Simulation summary

compound  symmetry  system  method  result  expt.
antifluorite Na2S  -  -  GLLB-SC  calculated energy gap 5.70 eV  -
hcp Mg  -  (0001)-plane biaxial strain: +1.5%  DFT-PBE  volume per atom 23.4 A^3/atom  unstrained Mg (P63/mmc): volume 23.24 Å³/atom (diffraction)
cubic Cs2PbCl6  #225  (001)-plane biaxial strain: -2.4%  PET-MAD-S 1.6+D3(BJ) (machine-learned potential)  energy difference ΔE with respect to the unstrained lattice 2.953 meV atom⁻¹; average in-plane normal stress (+ tensile, − compressive) -0.667 GPa  -
rhombohedral ordered Hg0.5Mg0.5S  #160  -  GLLB-SC  effective mass of electrons 0.16 m₀  -
K3NaH4  Pm-3m  -  PET-OMAD-S (machine-learned potential)  volume per atom 20.2 A^3/atom  -
hexagonal IrAl3  #194  -  r2SCAN+SOC  near-Fermi-level density of states (DOS, window half-width ≈ 0.2 eV) 0.207 states/eV per atom  -
hexagonal BP  #194  -  PET-MAD-S 1.6 (machine-learned potential)  volume per atom 10.3 A^3/atom  BP (F-43m): volume 11.68 Å³/atom (diffraction)
InAlP2  P3m1  on the lattice of GaAlP2  DFT-PBEsol  calculated energy gap 1.22 eV  Al0.5In0.5P (alloy, F-43m): smallest direct gap 2.61 eV (film, 6e+17 carriers per cm³, p-type cladding layer in laser structure, photoreflectance)